{"formula": "N1 P1 Sc2", "sg": "P4/mmm, no. 123", "xc": "HISS", "density of states N(E) averaged over approximately E_F ± 0.4 eV [states/eV per atom]": 0.026, "highest phonon frequency at q = 0 for the cell used in the calculation [cm⁻¹]": 475.6}
{"formula": "Ca1 S1 Se1 Zn1", "sg": "P-4m2, no. 115", "xc": "r2SCAN+D4", "remark": "doubtful", "hole effective mass m_h* harmonically averaged over directions [m₀]": 1.373}
{"formula": "Co1 Ru1 Y2 Zn1", "sg": "Imm2, no. 44", "xc": "PET-OMat-S (machine-learned potential)", "ΔH_f [eV atom⁻¹]": -0.32}
{"formula": "Mg2RuSn", "sg": "P63/mmc", "case": "on the lattice of Mg2RuGa", "xc": "HSE06 hybrid DFT", "density of states N(E) averaged over approximately E_F ± 0.2 eV [states/eV per atom]": 0.481}
{"formula": "Li2SnGeSe4", "sg": "Cm", "xc": "DFT (PBEsol)", "ΔH_f [eV atom⁻¹]": -0.68}
{"formula": "Cd3 S4 Se1 Zn2", "sg": "R3m, no. 160", "xc": "AM05", "hole effective mass m_h* harmonically averaged over directions [m₀]": 0.354}
{"formula": "RbKAlF5", "sg": "Pmmm", "xc": "PET-MAD-S 1.6 (machine-learned potential)", "ΔH_f [eV atom⁻¹]": -3.54}
{"formula": "Mg1 Nb1 Pt2", "sg": "P4/mmm, no. 123", "xc": "DFT-LDA", "frequency of the lowest Γ-point optical mode (negative values denote imaginary frequencies) [cm⁻¹]": 98.76}
{"formula": "Ca1 Pb2 Sn1 Te4", "sg": "P4/mmm, no. 123", "case": "fixed SrPb2SnTe4 cell", "xc": "r2SCAN meta-GGA", "calculated E_g [eV]": 1.03}
{"formula": "LaRu2B2", "sg": "Fddd", "xc": "DFT (PBEsol)", "ΔH_f [eV atom⁻¹]": -0.50}
{"formula": "Ge2 O6 Ti1", "sg": "P-31m, no. 162", "xc": "DFT (PBEsol)", "elastic tensor component C13 [GPa]": 150.1, "elastic tensor component C33 [GPa]": 329.8, "elastic tensor component C44 [GPa]": 167.0, "Poisson's ratio (Voigt–Reuss–Hill average)": 0.254, "longitudinal sound speed in the polycrystalline material [km/s]": 8.688, "transverse wave speed c_T in a polycrystalline solid [km/s]": 4.991}
{"formula": "Au3 K1 Na2 P2", "sg": "R-3m, no. 166", "xc": "DSH", "calculated E_g [eV]": 1.23}
{"formula": "Al1 C2 Nb4 Si1", "sg": "P-6m2, no. 187", "xc": "HISS+SOC", "calculated E_g [eV]": 0.00}
{"formula": "SrTe", "sg": "P63/mmc", "case": "at 4.5 GPa", "xc": "DFT (PBEsol)", "frequency of the lowest Γ-point optical mode (negative values denote imaginary frequencies) [cm⁻¹]": 94.38}
{"formula": "Ag2CdZrS4", "sg": "I-42m", "xc": "r2SCAN meta-GGA", "hole effective mass m_h* harmonically averaged over directions [m₀]": 1.524}
{"formula": "BiInSe3", "sg": "R3m", "measured": "BiInSe3 (alloy, R-3m): band gap = 0.85 eV (film, optical)", "xc": "HSE06+D3(BJ)", "calculated E_g [eV]": 1.10}